Calculated properties

PBEsol run on rhombohedral AgLi5AlSn (R3m, no. 160), -1.6% uniaxial strain along [0001] finished: V/N = 16.4 Å^3/atom
PBE run on cubic Ta6PdNi6Ga16 (Fm-3m, no. 225) finished: V/N = 14.7 Å^3/atom
PET-MAD-S 1.6 (machine-learned potential) run on hexagonal LuS (P63/mmc, no. 194) finished: V/N = 19.9 Å^3/atom; vs experiment: LuS (Fm-3m): volume 19.21 Å³/atom (diffraction)
LDA run on hexagonal close-packed Al finished: V/N = 16.0 Å^3/atom; vs experiment: Al (Fm-3m): volume 16.60 Å³/atom (diffraction)
rigid-ion Morse (force field) run on GeSiO4 (P21/c), +1% uniaxial strain along [100] finished: V/N = 8.9 Å^3/atom
LDA run on trigonal NiAgAl3 (P3m1, no. 156), +1.2% biaxial strain in the (0001) plane finished: V/N = 15.2 Å^3/atom
MACE-MPA-0+D3(BJ) (machine-learned potential) run on CdSnO2 (P21/m) finished: V/N = 16.8 Å^3/atom
PET-MAD-S 1.6 (machine-learned potential) run on monoclinic PtPdNi2Si4 (Pm, no. 6), +0.75% uniaxial strain along [010] finished: V/N = 13.5 Å^3/atom
WC run on 3C-SiC (F-43m, no. 216) finished: V/N = 10.4 Å^3/atom; vs experiment: volume 10.35 Å³/atom (diffraction)
PBE run on hexagonal FeS (P63/mmc, no. 194) finished: V/N = 12.3 Å^3/atom; vs experiment: volume 14.47 Å³/atom (diffraction)
PET-OMat-S (machine-learned potential) run on Ba3ZrTi2O9 (Cmm2), at 2.5 GPa finished: V/N = 13.8 Å^3/atom
PET-MAD-S 1.6 (machine-learned potential) run on CaAgAs (P-62m), +1.6% biaxial strain in the (0001) plane finished: V/N = 21.8 Å^3/atom; vs experiment: unstrained CaAgAs (P-62m): volume 21.32 Å³/atom (diffraction)
PBE+D3(BJ) run on hexagonal WSSe (P-6m2, no. 187) finished: V/N = 18.6 Å^3/atom
SevenNet-0+D3(BJ) (machine-learned potential) run on CdHg2Te3 (P3m1) finished: V/N = 35.1 Å^3/atom
SevenNet-0 (machine-learned potential) run on monoclinic Pb6OS5 (C2/m, no. 12) finished: V/N = 26.1 Å^3/atom
PBEsol run on monoclinic RuRh (C2, no. 5) finished: V/N = 13.5 Å^3/atom
GFN1-xTB (tight binding) run on rhombohedral ordered InP0.25As0.5Sb0.25 (R3m, no. 160), +1% biaxial strain in the (0001) plane finished: V/N = 29.4 Å^3/atom
PBEsol run on orthorhombic Fe3Co4PtPd4 (Pmm2, no. 25) finished: V/N = 12.6 Å^3/atom
MACE-MPA-0 (machine-learned potential) run on trigonal Zn3SeTe2 (P-3m1, no. 164) finished: V/N = 22.3 Å^3/atom
PET-OMAD-S (machine-learned potential) run on trigonal ZrMo3C2N2 (P-3m1, no. 164), +2% biaxial strain in the (11-20) plane finished: V/N = 10.9 Å^3/atom
WC run on Zn5S3SeTe (Imm2) finished: V/N = 21.3 Å^3/atom
PBEsol run on hexagonal ordered Hf0.5Zr0.5Ni3 (P-6m2, no. 187), -0.5% biaxial strain in the (10-10) plane finished: V/N = 12.4 Å^3/atom
SevenNet-l3i5 (machine-learned potential) run on tetragonal ZrS (P4/nmm, no. 129), -1.5% biaxial strain in the (001) plane finished: V/N = 17.9 Å^3/atom; vs experiment: unstrained ZrS (P4/nmm): volume 19.88 Å³/atom (diffraction)
PBE run on trigonal Ga2AlP2As (P3m1, no. 156) finished: V/N = 21.8 Å^3/atom